{"formula": "AlB2-type vanadium diboride", "sg": "P6/mmm, #191", "xc": "BEEF-vdW", "C33 [GPa]": 484, "C44 [GPa]": 229, "C66 [GPa]": 283}
{"formula": "K₃Cr₂P₃S₁₂", "sg": "P2₁/c, #14", "xc": "BLYP", "remark": "it relaxed far from the starting structure", "site-resolved spin magnetic moment of Cr [μB]": 2.67}
{"formula": "inverse spinel cupric ferrite", "sg": "Imma, #74", "xc": "PBE0", "total magnetic moment per atom [μB per atom]": 0.14, "experiment": "CuFe2O4 (phase not stated): saturation moment per atom 0.186 μB (0 K, annealed at 360 °C)"}
{"formula": "thallium lead triiodide", "sg": "Cmcm, #63", "case": "r2SCAN+rVV10 optimized structure", "xc": "G₀W₀@HSE06", "computed direct band gap [eV]": 3.44, "experiment": "band gap 2.3 eV"}
{"formula": "rocksalt strontium monotelluride", "case": "r2SCAN+rVV10 optimized structure", "xc": "CAM-B3LYP", "computed direct band gap [eV]": 6.05, "experiment": "smallest direct gap 3.6 eV (optical spectroscopy)"}
{"formula": "K₂CuNbS₄", "sg": "Fddd, #70", "xc": "RPBE", "heat of formation [eV/atom]": -1.06}
{"formula": "SrIn₂As₂", "sg": "P6₃/mmc, #194", "xc": "r2SCAN+D4", "V/N [Å3/atom]": 28.2}
{"formula": "beta-silver monoiodide", "sg": "P6₃mc, #186", "xc": "rVV10", "computed direct band gap [eV]": 1.05, "experiment": "band gap 2.8 eV"}
{"formula": "BaMn2Sb2", "sg": "I4/mmm", "xc": "HSE06", "remark": "in its own antiferromagnetic order", "total magnetic moment per atom [μB per atom]": 0.00}
{"formula": "GdAg₂", "sg": "I4/mmm, #139", "xc": "r2SCAN", "site-resolved spin magnetic moment of Gd [μB]": 7.15}
{"formula": "inverse Heusler Fe₂CoGa", "xc": "vdW-DF2", "heat of formation [eV/atom]": -0.03}
{"formula": "zinc disulfide", "sg": "Pa-3, #205", "xc": "r2SCANh", "heat of formation [eV/atom]": -0.54}
{"formula": "KAg₂PS₄", "sg": "I-42m, #121", "case": "r2SCAN-optimized structure", "xc": "HSE06 with spin-orbit coupling", "computed band gap Eg [eV]": 2.27, "experiment": "band gap 2.92 eV (powder, optical absorption edge)"}
{"formula": "cubic rubidium tetrahydridoborate", "sg": "F-43m, #216", "xc": "PBE", "heat of formation [eV/atom]": -0.40, "experiment": "RbBH4 (Fm-3m): formation enthalpy -246 kJ/mol (298 K)"}
{"formula": "LaIr3", "sg": "R-3m", "xc": "LAK", "lattice constant a [angstrom]": 5.457, "c [angstrom]": 26.802, "experiment": "a = 5.32, c = 26.34 Å (rhombohedral PuNi3 type, hexagonal setting, diffraction)"}
{"formula": "ceria (ceric oxide)", "xc": "LDA", "νTO(Γ) [1/cm]": 293, "experiment": "zone-centre TO phonon 274 cm⁻¹ (fluorite)"}
{"formula": "L12 Zr₃Al", "xc": "optB88-vdW", "heat of formation [eV/atom]": -0.31}
{"formula": "hafnium germanate", "sg": "I4₁/a, #88", "xc": "rev-vdW-DF2", "V/N [Å3/atom]": 10.4, "experiment": "volume 10.34 Å³/atom (diffraction)"}
{"formula": "NaCl-type barium monosulfide", "xc": "revPBE+D3", "low-frequency dielectric constant": 14.1, "experiment": "static permittivity 11.3"}
{"formula": "BeI2", "sg": "I41/acd", "xc": "PET-MAD (a learned potential that was trained on r2SCAN), at its own relaxed structure and not DFT's", "heat of formation [eV/atom]": -0.67, "experiment": "BeI2 (phase not stated): formation enthalpy -192.5 kJ/mol (298.15 K)"}
{"formula": "C15 ZrMo2", "sg": "Fd-3m", "xc": "r2SCAN+D4", "G_iso [GPa]": 61.1, "Young's modulus of a randomly oriented polycrystal [GPa]": 166, "isotropic transverse contraction ratio": 0.360, "C11 [GPa]": 269, "C12 [GPa]": 163, "C13 [GPa]": 163, "experiment": "shear modulus 66.1 GPa (longitudinal and transverse sound velocities)"}
{"formula": "B2 TiRu", "xc": "OFR2", "V/N [Å3/atom]": 14.2, "experiment": "volume 14.47 Å³/atom (diffraction)"}
{"formula": "tetragonal palladium monosulfide", "xc": "rev-vdW-DF2", "V/N [Å3/atom]": 17.4, "experiment": "volume 17.07 Å³/atom (diffraction)"}
{"formula": "indium trifluoride", "sg": "R-3c, #167", "xc": "r2SCAN0", "heat of formation [eV/atom]": -2.90, "experiment": "formation enthalpy -1189.9 kJ/mol (298 K)"}
{"formula": "spinel LiTi2O4", "sg": "Fd-3m", "xc": "MS2", "total magnetic moment per atom [μB per atom]": 0.09}
{"formula": "cubic barium difluoride", "xc": "r2SCAN+rVV10", "low-frequency dielectric constant": 7.4, "experiment": "static permittivity 7.33 (fluorite, single crystal, at 1 MHz)"}
{"formula": "thenardite-type cadmium orthosilicate", "xc": "HSE06", "G_iso [GPa]": 44.6, "Young's modulus of a randomly oriented polycrystal [GPa]": 119, "isotropic transverse contraction ratio": 0.338, "C11 [GPa]": 178, "C12 [GPa]": 59.1, "C13 [GPa]": 135}
{"formula": "Zn₂MoO₄(TeO₃)", "sg": "P2₁, #4", "case": "r2SCAN-optimized structure", "xc": "DD-RSH-CAM with spin-orbit coupling", "computed direct band gap [eV]": 6.16}
{"formula": "Ba4Cu3Ge20", "sg": "Pm-3n", "xc": "B3LYP", "V/N [Å3/atom]": 24.1, "experiment": "volume 22.53 Å³/atom (diffraction)"}
{"formula": "calcite-type vanadium(III) borate", "sg": "R-3c, #167", "xc": "r2SCAN+D4", "site-resolved spin magnetic moment of V [μB]": 1.59}
{"formula": "Fe3Al2Si4", "sg": "Cmcm", "xc": "optB86b-vdW", "computed band gap Eg [eV]": 0.00}
{"formula": "tetragonal cerium dicarbide", "xc": "RPBE", "total magnetic moment per atom [μB per atom]": 0.00}